Relaxed structures from a DFT study of AlP (F-43m) with Ge on 3.12% of the P sites (7.6×10²⁰ cm⁻³); periodic array of neutral dopants, at the undoped r2SCAN lattice

They can include metastable forms, forms that only their symmetry keeps from distorting, and reference structures, such as a clean host or a free molecule. Many lattices were held, and may come from another functional.

A doped cell (32 Al, 1 Ge and 31 P atoms, net moment 0.9 μB), relaxed in r2SCAN on the undoped crystal's lattice:
64
Lattice="10.9567 0 0 0 10.9567 0 0 0 10.9567" pbc="T T T"
Al 0.001 0.001 0.001
Al 2.738 2.738 0.001
Al 8.209 2.743 0.008
Al 5.478 5.478 0
Al 10.952 5.487 0.008
Al 2.743 8.209 0.008
Al 8.218 8.218 0
Al 5.487 10.952 0.008
P 1.37 1.37 1.37
P 6.848 1.37 1.37
P 4.11 4.11 1.368
P 9.586 4.11 1.371
P 1.37 6.848 1.37
P 6.848 6.848 1.37
P 4.11 9.586 1.371
P 9.586 9.586 1.368
Al 2.738 0.001 2.739
Al 0.001 2.738 2.739
Al 5.487 2.743 2.731
Al 2.743 5.487 2.731
Al 8.218 5.478 2.739
Al 5.478 8.218 2.739
Al 10.952 8.209 2.731
Al 8.209 10.952 2.731
P 4.128 1.367 4.089
P 9.568 1.372 4.089
P 1.367 4.128 4.089
P 6.849 4.11 4.108
P 4.11 6.849 4.108
P 9.586 6.846 4.108
P 1.372 9.568 4.089
P 6.846 9.586 4.108
Al 2.78 2.78 5.438
Al 10.916 10.916 5.438
Al 5.479 0.001 5.479
Al 8.217 2.738 5.479
Al 0.001 5.479 5.479
Al 5.487 5.487 5.474
Al 2.738 8.217 5.479
Al 8.209 8.209 5.474
Ge 1.37 1.37 6.848
P 6.848 1.37 6.848
P 9.568 4.128 6.846
P 1.37 6.848 6.848
P 6.848 6.848 6.848
P 4.128 9.568 6.846
P 4.128 4.128 6.85
P 9.568 9.568 6.85
Al 8.217 0.001 8.217
Al 5.479 2.738 8.217
Al 2.738 5.479 8.217
Al 8.209 5.487 8.222
Al 0.001 8.217 8.217
Al 5.487 8.209 8.222
Al 10.916 2.78 8.258
Al 2.78 10.916 8.258
P 4.128 1.372 9.607
P 9.568 1.367 9.607
P 1.372 4.128 9.607
P 6.846 4.11 9.588
P 4.11 6.846 9.588
P 9.586 6.849 9.588
P 1.367 9.568 9.607
P 6.849 9.586 9.588

A doped cell (32 Al, 1 Ge and 31 P atoms, net moment 1 μB), relaxed in r2SCAN on the undoped crystal's lattice:
64
Lattice="10.9567 0 0 0 10.9567 0 0 0 10.9567" pbc="T T T"
Al 8.212 2.744 0.002
Al 5.476 5.474 0.01
Al 10.951 5.498 0.01
Al 2.745 8.211 0.007
Al 5.498 10.951 0.01
P 1.37 1.371 1.365
P 6.847 1.371 1.372
P 4.103 4.103 1.38
P 9.579 4.118 1.367
P 1.371 6.845 1.372
P 6.849 6.848 1.369
P 4.119 9.58 1.369
P 9.59 9.591 1.357
Al 5.478 2.735 2.74
Al 10.942 2.733 2.723
Al 2.735 5.479 2.739
Al 8.207 5.475 2.743
Al 5.476 8.207 2.744
Al 10.951 8.207 2.72
Al 2.732 10.943 2.724
Al 8.208 10.952 2.721
P 4.107 1.345 4.109
P 9.556 1.371 4.072
P 1.342 4.113 4.105
P 6.838 4.102 4.116
P 4.103 6.837 4.114
P 9.579 6.851 4.099
P 1.374 9.552 4.07
P 6.847 9.584 4.101
Al 2.792 2.801 5.416
Al 10.936 10.932 5.385
Al 8.221 2.738 5.479
Al 5.478 5.478 5.482
Al 10.942 5.494 5.485
Al 2.74 8.22 5.48
Al 8.212 8.215 5.474
Al 5.489 10.944 5.488
P 6.853 1.37 6.847
P 9.556 4.145 6.846
P 6.847 6.845 6.847
P 1.37 6.853 6.847
P 4.144 9.553 6.849
P 9.587 9.586 6.833
Ge 1.313 1.309 6.908
P 4.107 4.109 6.872
Al 8.234 0.007 8.21
Al 5.489 2.729 8.23
Al 10.936 2.833 8.242
Al 2.732 5.494 8.231
Al 8.208 5.496 8.222
Al 0.007 8.231 8.212
Al 5.498 8.207 8.223
Al 2.823 10.928 8.246
P 4.144 1.368 9.621
P 9.587 1.384 9.589
P 1.374 4.147 9.622
P 6.847 4.117 9.591
P 4.119 6.849 9.594
P 9.59 6.861 9.583
P 1.383 9.579 9.595
P 6.862 9.592 9.582
Al 0.007 0.006 10.943
Al 2.74 2.738 10.954
Al 8.22 8.221 10.954
